DFT results

When B1 samarium monotelluride (4f electrons in the valence) is calculated with BLYP, the lattice constant a is 6.679 Å. Experiment gives it a = 6.601 Å (NaCl type).

When lead monoxide (P4/nmm, tetragonal) is calculated with r²SCAN0 (remark: of the electrons alone, at long wavelengths), the index of refraction is 2.21 and the Δn is 0.0646. Experimentally, it has a refractive index of 2.61 (litharge, average index, visible) and a size of the birefringence of 0.13 (litharge, at 671 nm, ordinary minus extraordinary index, Li light).

When potassium iodide (Fm3̄m, cubic) is calculated with HSEsol, the static εr is 5.2. Experiment gives it a static permittivity of 4.94 (at 1 MHz).

When tellurium tetraiodide (I4₁/amd, tetragonal) is calculated with DFT-HSE06 (remark: it relaxed far from the starting structure), the lattice constant a is 23.385 Å and the unit-cell edge length c is 9.169 Å. When it is measured, a = 16.12, c = 11.2 Å (tetragonal, X-ray diffraction).

We ran PBE0 on NdPO4 (P21/c) (remark: 4f levels left out) and found that its theoretical smallest direct band-gap energy Eg,dir is 8.32 eV.

We ran r²SCAN0 on yellow-phase cesium lead triiodide (on the r2SCAN+rVV10 structure) and found that its theoretical bandgap is 4.09 eV.

When rutile magnesium fluoride (P4₂/mnm, tetragonal) is calculated with DFT-r2SCAN, the bulk modulus is 105 GPa. Experiment gives it a bulk modulus of 99.1 GPa.

When KF (Fm-3m) is calculated with DFT-PBEsol, the lattice constant a is 5.304 Å. In the lab, KF (Fm-3m) shows a = 5.347 Å (298 K).

When Ba2ZnV2O8 (P21/c) (on the r2SCAN structure) is calculated with HLE17, the theoretical smallest direct band-gap energy Eg,dir is 3.60 eV.

When LBO (LiB3O5) (Pna21) is calculated with r²SCAN+D4, the volume per atom is 8.8 Å^3/atom. Experiment gives it a volume of 8.91 Å³/atom (273 K, diffraction).

When eta-carbide-type Ti₄Ni₂O is calculated with r²SCAN+rVV10, the ΔHf is -1.17 eV/atom.

When rock-salt YN (Fm-3m) (on the r2SCAN structure) is calculated with LC-ωPBE, the theoretical bandgap is 5.75 eV. Experiment gives YN (Fm-3m) a band gap of 1.5 eV.